According to DFT-LDA, the (101̄0) La₆InSn₂ surface (space group No. 189) (film thickness 7.5 Å) has a density of states within about 0.2 eV of the Fermi energy of 1.536 states/eV per atom. At the HSE level, the (112̄0) RbScHgBr₆ surface (space group No. 149) (film thickness 10.6 Å) shows an electron affinity χ of 4.36 eV. At the GGA-PBEsol level, Au substituting for Cd in CdHg3S4 (space group Pmn21) (1 in 4) shows a substitution energy E_sub of 2.01 eV. At the GGA-PBEsol level, gallium replacing zinc in zinc metasilicate (ZnSiO₃) (space group No. 30) (substituted fraction x = 1/8) shows a lattice constant a of 4.997 Å, a b of 7.221 Å, a cell parameter along the c axis of 4.872 Å, a mean dopant–neighbour distance over the 6 closest atoms of 2.161 Å and a ΔV/V (per-atom volumes) of 1.261 %. At the MACE-MPA-0 (machine-learned potential) level, Mg₆La₃Zn₃AsP₈ (space group No. 150) (far configuration) (remark: doubtful: the cell, or its vacuum, may be too small for this result) shows an energy of the pair relative to the two isolated defects of -0.010 eV. According to PBEsol+D3, Cs₂SnCl₃Br (space group No. 107) has a conduction-band effective mass of 0.27 mₑ. At the HSE level, lithium replacing silver (site 6 of 6) in Ag₂Cu (space group No. 156) (substituted fraction x = 1/24) shows a substitution energy E_sub of -0.48 eV. According to GGA-PBEsol, a (0001) surface slab of TiZn₃ (around 8 Å in thickness) has a lattice constant a of 5.537 Å, an average nearest-neighbor distance of 2.616 Å and a vertical height h between the lowest and highest atoms of 6.490 Å. According to HISS+SOC, the (100) LaZnSi surface (space group No. 119) (film thickness 4.2 Å) has an E_vac − E_VBM of 2.95 eV. In the lab, PbSeO4 (P21/c) shows a band gap of 4.3 eV (powder, diffuse reflectance). According to HISS+SOC, monoclinic lead selenate has a computed min. direct gap of 5.566 eV. According to r²SCAN, Fe₂Co₃Pt₃Ni₄ (space group No. 2) has a Co–neighbour distance averaged over the 12 closest atoms of 2.586 Å. According to r2SCAN+rVV10, iron replacing niobium in Nb₄O₅ (space group No. 137) (substituted fraction x = 1/16) has a spin polarization near the Fermi level of 1.69 %, a total magnetic moment per cell of 1.186 Bohr magnetons and a maximum local spin moment of 3.260 Bohr magnetons. According to MACE-MPA-0 (machine-learned potential), Sc₃Au₂AlZn₃ (space group No. 8) (remark: doubtful: the cell and its end members may not have kept one structure) has a ΔH_mix relative to Sc₃Au₂Zn₄ (C2/m) and Sc₃Au₂Al₄ (C2/m) of -5.585 meV per atom. At the r²SCAN level, a neutral C interstitial in Au4Al3 (space group I4/mmm) (35-atom cell) shows a density of states within about 0.4 eV of the Fermi energy of 0.221 states/eV per atom. According to PBEsol+DMFT, the (110) Co₄PtNi surface (space group No. 25) (film thickness 4.1 Å) has a largest persistent d-electron local moment in the paramagnet of 1.245 Bohr magnetons, a largest instantaneous d-shell moment m_inst of 1.779 Bohr magnetons and an effective mass enhancement of 2.781. At the BEEF-vdW level, DyAl (space group Pm-3m) shows a net magnetization of 2.32 μB per atom. At the GGA-PBEsol level, TiCu₃Al₂ (space group No. 194) shows a lowest q = 0 optical phonon frequency ν_opt (minus sign if imaginary) of 75.87 cm^-1. According to GGA-PBEsol, Ti₄Co₃Ni (space group No. 38) has a density of states within about 0.4 eV of the Fermi energy of 0.883 states/eV per atom, an arithmetic mean of the Voigt and Reuss shear moduli of 50.95 GPa, a Young's modulus E in the Hill approximation of 139.9 GPa, a highest zone-center phonon frequency of the computed cell of 305.8 cm^-1, a Poisson's ratio (Voigt–Reuss–Hill average) of 0.373 and a speed of sound (longitudinal, polycrystalline) of 6.060 km s⁻¹. According to HSE, Cu₂CdSnS₂Se₂ (space group No. 42) has a computed ε(lowest unoccupied) − ε(highest occupied) of 0.940 eV. According to GGA-PBEsol, a substitutional tin atom in rhodium (Rh) (space group No. 225) (substituted fraction x = 1/27) has a density of states within about 0.4 eV of the Fermi energy of 1.386 states/eV per atom. At the GAM level, a (010) surface slab of Ti₃Ir₂NiIn₂Al (thickness t ≈ 13 Å (ordered-cell indices)) shows a work function of 4.20 eV. At the r2SCAN+rVV10 level, the (101̄0) Zr₂Fe₃Si surface (space group No. 194) (film thickness 4.3 Å) shows a net magnetization of 0.91 μB per atom. According to HSEsol, the (010) surface of Sc6SiSe3S2 (space group C2/m) (11.2 Å film) has a density of states within about 0.2 eV of the Fermi energy of 0.459 states/eV per atom. At the HSE level, a neutral vacancy on the manganese sublattice (site 2 of 2) in LiMnPO₅ (space group No. 2) (32 atoms/cell) (remark: doubtful) shows a computed largest energy gap near the Fermi level of 1.565 eV, a computed ε(lowest unoccupied) − ε(highest occupied) of 1.565 eV and a maximum local spin moment of 2.554 Bohr magnetons. At the optB86b-vdW level, the (100) Sr₄SbBr₅ surface (space group No. 12) (film thickness 9.2 Å) (remark: doubtful: it includes the strain energy of another functional's geometry) shows a specific surface energy of 0.24 J/m². According to r²SCAN, Si substituting for Ni in L12 PtNi3 (space group Pm-3m) (1 in 24) (remark: doubtful) has a substitution energy E_sub of -1.26 eV. According to GGA-PBEsol, tungsten replacing niobium (site 1 of 4) in Ta₂Nb₇ (space group No. 12) (substituted fraction x = 1/28) has a density of states within about 0.4 eV of the Fermi energy of 1.339 states/eV per atom. At the GGA-PBEsol level, the (110) LiTlSe₂ surface (space group No. 122) (film thickness 10.5 Å) shows an E_vac − E_VBM of 5.91 eV. According to HSE, BaLa₂SnO₆ (space group No. 14) has a lattice constant a of 5.837 Å, a b of 6.331 Å, a cell parameter along the c axis of 10.51 Å, a theoretical density of 6.434 g/cm³, an average nearest-neighbor distance of 2.181 Å and a β angle of the conventional unit cell of 123.2 degrees. When CsSnCl3 (Pm-3m) is measured, the ionisation energy is 6.44 eV (film, UPS aligned with DFT DOS). At the HSE level, the (001) monoclinic cesium tin chloride surface (film thickness 15.3 Å) shows an E_vac − E_VBM of 6.27 eV. At the DFT-LDA level, neutral lithium at an interstitial site in SnGe (space group No. 8) (in the tin-rich limit, using a cell of 36 atoms) (remark: doubtful: it includes the strain energy of another functional's geometry) shows a ΔEf of -0.55 eV. According to r2SCAN+rVV10, neutral hydrogen at an interstitial site in FeNi₂ (space group No. 189) (in the iron-rich limit, using a cell of 27 atoms) has a ΔEf of 0.14 eV.